{"compound": "ZnCd₃O₄", "space_group": "Pmn2₁", "system": "Sb_Zn, on 1 of 4 sublattice sites", "method": "DFT-HSE06", "calculated widest band gap in the vicinity of the Fermi level [eV]": 1.383, "calculated electronic gap between occupied and empty levels [eV]": 0.000, "measured": "undoped ZnCd3O4 (alloy, Fm-3m): optical gap 2.8 eV"}
{"compound": "chrome carbide", "space_group": "Cmcm", "system": "vanadium-for-Cr substitution (site 1 of 2), on 1 of 18 sublattice sites", "method": "AM05", "near-Fermi-level density of states (DOS, window half-width ≈ 0.4 eV) [states/eV per atom]": 0.751}
{"compound": "CaPtZn3", "system": "(110) film, about 10 Å thick ({112} on the underlying tetragonal axes), with Li for the outermost Ca", "method": "DFT-PBEsol", "near-Fermi-level density of states (DOS, window half-width ≈ 0.2 eV) [states/eV per atom]": 0.370}
{"compound": "RhIr₃Hf₄As₄", "space_group": "P4̄3m", "method": "PET-OMat-S+D3(BJ) (machine-learned potential)", "transverse acoustic velocity v_T in polycrystalline form [km s⁻¹]": 2.106, "Θ_D (elastic) [K]": 266.0}
{"compound": "Ni₄AgCa", "space_group": "I4̄m2", "method": "DFT-r2SCAN", "second-order elastic constant C33 [GPa]": 203.2, "second-order elastic constant C44 [GPa]": 67.09, "ν_H": 0.299, "longitudinal acoustic velocity (polycrystalline average) [km s⁻¹]": 5.273, "transverse acoustic velocity v_T in polycrystalline form [km s⁻¹]": 2.821, "Θ_D (elastic) [K]": 391.3}
{"compound": "CuBiO3", "system": "(100) film, about 10 Å thick (on the ordered crystal's own axes), with As for the outermost Bi", "method": "DFT-r2SCAN", "vacuum work function [eV]": 6.49}
{"compound": "Te₄Bi₃AsCl₄", "space_group": "Cm", "method": "HSE06+D3", "E_mix (ref. TeAsCl and TeBiCl, both P63mc) [meV per atom]": 6.223}
{"compound": "Ru₂MoZr₃Si₃(010) surface", "space_group": "Amm2", "system": "film 5.9 angstroms in thickness", "method": "DFT-r2SCAN", "nearest-neighbor distance averaged over all atoms [angstrom]": 2.555, "vertical distance between the film's topmost and bottommost nuclei [angstrom]": 4.472, "minimum nearest-neighbour distance [angstrom]": 2.394}
{"compound": "Cd₇S₂Te₅", "space_group": "R3m", "method": "DFT-PBEsol", "remark": "doubtful: it relaxed to a cell whose proportions differ from the given one's by over 8%", "calculated electronic gap between occupied and empty levels [eV]": 0.126}
{"compound": "SnGe₆Si", "space_group": "R3", "system": "neutral Ge_Sn, 32-site supercell, all Δμ = 0 relative to the elemental phases", "method": "MS-B86bl", "remark": "doubtful: it includes the strain energy of another functional's geometry", "ΔE_f [eV]": -0.07}
{"compound": "AgScTe₂", "space_group": "P2/m", "method": "DFT-HSE06", "minimum nearest-neighbour distance [angstrom]": 2.757}
{"compound": "Sc₄CSe₂S", "space_group": "I4̄m2", "method": "DFT-r2SCAN", "near-Fermi-level density of states (DOS, window half-width ≈ 0.4 eV) [states/eV per atom]": 0.385}
{"compound": "Sc4Rh2Ga", "space_group": "R-3m", "system": "(0001) surface, 14.5 Å film", "method": "PET-MAD-S 1.6 (machine-learned potential)", "surface formation energy [J/m²]": 1.13}
{"compound": "BiCaSbO₄", "space_group": "Cm", "method": "mBEEF", "cell volume per atom [Å³/atom]": 17.5}
{"compound": "La2Pd3AuSb4", "space_group": "P-4m2", "system": "neutral Sb vacancy (site 2 of 3), 30-atom cell", "method": "HSE12s", "near-Fermi-level density of states (DOS, window half-width ≈ 0.4 eV) [states/eV per atom]": 0.312}
{"compound": "HfZr3Ta2N6", "space_group": "Cm", "system": "Cl substituting for N (next to 2 Hf, 2 Ta and 2 Zr), 1 in 18", "method": "DFT-HSE06", "near-Fermi-level density of states (DOS, window half-width ≈ 0.4 eV) [states/eV per atom]": 0.283}
{"compound": "Pb₂SrCs₂Se₄(100) surface", "space_group": "C2/m", "system": "film 8.3 angstroms in thickness", "method": "DFT-HSE06", "nearest-neighbor distance averaged over all atoms [angstrom]": 3.011, "vertical distance between the film's topmost and bottommost nuclei [angstrom]": 6.524, "minimum nearest-neighbour distance [angstrom]": 2.794}
{"compound": "Ga₃PdIr₂(110) surface", "space_group": "P4/mmm", "system": "film 8.2 angstroms in thickness", "method": "r2SCAN+D3(BJ)+SOC", "remark": "doubtful", "near-Fermi-level density of states (DOS, window half-width ≈ 0.2 eV) [states/eV per atom]": 0.512}
{"compound": "PuCaO₄(112̄0) surface", "space_group": "R3̄m", "system": "film 7.7 angstroms in thickness", "method": "DFT-r2SCAN", "maximum local spin moment [μ_B]": 2.659}
{"compound": "ZnMgO₂", "space_group": "P3m1", "system": "In_Zn, on 1 of 9 sublattice sites", "method": "DFT-r2SCAN", "substitution energy E_sub [eV]": 1.43}
{"compound": "Zn₂Rh₂Sr", "space_group": "Fmmm", "system": "In_Zn (5-fold site), on 1 of 12 sublattice sites", "method": "DFT-PBEsol", "substitution energy E_sub [eV]": -0.38}
{"compound": "AgY₂", "space_group": "P6̄2m", "method": "DFT (LDA)", "remark": "doubtful: it includes the strain energy of another functional's geometry", "ΔE_f [eV per atom]": -0.14}
{"compound": "hexagonal GOS(101̄1) surface", "system": "film 8.9 angstroms in thickness", "method": "HISS", "maximum local spin moment [μ_B]": 6.935}
{"compound": "Cd2HgZnS4", "space_group": "Pm", "system": "Cu substituting for Hg, 1 in 4", "method": "DFT-PBEsol", "calculated widest band gap in the vicinity of the Fermi level [eV]": 0.667, "calculated electronic gap between occupied and empty levels [eV]": 0.000}
{"compound": "M-fergusonite lutetium niobate", "system": "Pb_Lu, on 1 of 4 sublattice sites", "method": "DFT-HSE06", "substitution energy E_sub [eV]": 8.61}
{"compound": "Zr₂HfB₆", "space_group": "P3̄1m", "system": "neutral Va_B, periodic cell with 27 atoms", "method": "DFT-HSE06", "near-Fermi-level density of states (DOS, window half-width ≈ 0.4 eV) [states/eV per atom]": 0.156}
{"compound": "TiZr₂O₆(100) surface", "space_group": "P4₂/mnm", "system": "film 4.8 angstroms in thickness", "method": "HISS+SOC", "calculated direct band gap [eV]": 6.263}
{"compound": "Pt3In4", "space_group": "R-3m", "system": "neutral Pt interstitial, 28-atom cell", "method": "DFT-r2SCAN", "near-Fermi-level density of states (DOS, window half-width ≈ 0.4 eV) [states/eV per atom]": 0.396}
{"compound": "InCuGeO₄", "space_group": "Cc", "system": "Cr_Ge, on 1 of 4 sublattice sites", "method": "DFT-r2SCAN", "remark": "doubtful", "substitution energy E_sub [eV]": -0.62}
{"compound": "HfLaGe₃", "space_group": "P6₃/mmc", "system": "neutral Va_La, periodic cell with 30 atoms", "method": "DFT-r2SCAN", "near-Fermi-level density of states (DOS, window half-width ≈ 0.4 eV) [states/eV per atom]": 0.350}
{"compound": "Eu₂CN₂Cl₂(100) surface", "space_group": "C2/m", "system": "film 9.4 angstroms in thickness", "method": "DFT-HSE06", "electron affinity [eV]": 1.09}
{"compound": "WPtSrO₆", "space_group": "P312", "system": "neutral Heᵢ, periodic cell with 27 atoms", "method": "MGGAC", "calculated widest band gap in the vicinity of the Fermi level [eV]": 2.685, "calculated electronic gap between occupied and empty levels [eV]": 2.685}